First-principles data

GaAl3N4 [R3m] (-2% biaxial strain in the (0001) plane) was studied in hybrid DFT (HSE06), where its computed lowest direct band-gap energy E<sub>dir</sub> equals 4.590 eV. Experiment gives GaAl3N4 (alloy, P63mc) a band gap of 5.2 eV (film, doped, 295 K, photoluminescence).
KNaLi<sub>2</sub>Be<sub>4</sub>Sb<sub>4</sub> [#12] was studied in hybrid DFT (HSE06), where its computed E<sub>g</sub> equals 1.25 eV.
Within DFT (r2SCAN), MgGeP2 [Pna21] is found to have an enthalpy of formation of -0.40 eV/atom.
Within DFT (r2SCAN), MgCdGe<sub>2</sub>P<sub>4</sub> [#82] (lattice fixed to that of MgCdSi<sub>2</sub>P<sub>4</sub>) is found to have an avg. NN distance r<sub>NN</sub> of 2.345 Å and an avg. NN distance at the Ge site (4 neighbors) of 2.293 Å.
Within DFT-PBEsol, ordered Sc<sub>0.2</sub>Al<sub>0.8</sub>N [#119] (-2.25% uniaxial deformation along [100]) is found to have a volume per atom of 11.1 A^3/atom.
InSbS<sub>3</sub> [#36] was studied in rVV10, where its hole eff. mass (directional harmonic avg.) equals 0.620 m_0.
Within DFT-PBEsol, Al<sub>3</sub>PAs<sub>2</sub> [#25] (remark: without LO-TO splitting) is found to have a maximum zone-center phonon frequency (no LO-TO splitting) of 427 1/cm.
Within MACE-MPA-0 (machine-learned potential), Hf3MoRu2 [P4/mmm] is found to have a volume per atom of 17.6 A^3/atom.
Within hybrid DFT (HSE06), Tl<sub>2</sub>SnSTe<sub>2</sub> [#156] is found to have a computed E<sub>g</sub> of 0.00 eV.
Within DFT (r2SCAN), ScAl2CNO [R-3m] (+1.5% uniaxial strain along [11-20]) is found to have a volume per atom of 11.2 A^3/atom.
HgPb<sub>3</sub>S<sub>2</sub>Te<sub>2</sub> [#8] was studied in DFT-PBEsol, where its enthalpy of formation equals -0.26 eV/atom.
Within SevenNet-l3i5 (machine-learned potential), NiZn<sub>5</sub> [#155] is found to have a volume per atom of 13.7 A^3/atom.
Within DFT-PBEsol, CdHg<sub>2</sub>ZnTe<sub>4</sub> [#160] (remark: without LO-TO splitting) is found to have a maximum zone-center phonon frequency (no LO-TO splitting) of 179 1/cm.
Cu<sub>2</sub>SiTe<sub>2</sub>S [#8] was studied in vdW-DF-cx, where its N(E) within ~0.4 eV of E<sub>F</sub> equals 0.273 states/eV per atom.
Within HLE17, InCu2PSe4 [I-42m] is found to have an average electron effective mass of 0.42 m_0.
ScCo2Sn [Fm-3m] (at 5 GPa) was studied in DFT (r2SCAN), where its magnetization M equals 0.28 μB/atom. In the lab, ScCo2Sn (Fm-3m) at ambient pressure shows a saturation moment per atom of 0.255 μB (at 4.2 or 5 K).